DFT results

| compound | symmetry | system | theory | remark | result | observed |
|---|---|---|---|---|---|---|
| Ag1 F6 Sn1 | P-1 | - | DFT-PBEsol | - | volume 13.8 Å³ per atom | volume 14.73 Å³/atom (diffraction) |
| Ge2 Si2 V3 W1 | Pm | - | SevenNet-0 (machine-learned potential) | doubtful: it relaxed to a cell whose proportions differ from the given one's by over 8%; without LO-TO splitting | highest phonon wavenumber at q = 0 (without LO–TO splitting) 405 cm⁻¹ | - |
| Na1 O4 Rb1 Se1 | P-3m1 | - | MACE-MPA-0+D3(BJ) (machine-learned potential) | - | volume 16.3 Å³ per atom | - |
| KLaZr2O6 | Pmma | -0.75% biaxial strain in the (001) plane | CHGNet 0.3.0 (machine-learned potential) | - | total energy per atom referenced to zero strain 1.080 meV per atom; mean in-plane stress (negative in compression) -1.652 GPa | - |
| Al3 As2 N1 | I-4m2 | - | DFT-HSE06 | - | calculated electronic band gap 0.88 eV | - |
| ordered Ta0.25Nb0.75C | P-6m2 | +2.4% biaxial strain in the (0001) plane | CHGNet 0.3.0 (machine-learned potential) | - | total energy per atom referenced to zero strain 18.98 meV per atom; mean in-plane stress (negative in compression) 9.921 GPa | - |
| P2 Rb1 Sb1 | Fd-3m | - | SevenNet-l3i5 (machine-learned potential) | - | volume 43.0 Å³ per atom | - |
| Au7 In1 O4 | C2/m | - | GW (G₀W₀@PBE) | - | calculated electronic band gap 0.83 eV | - |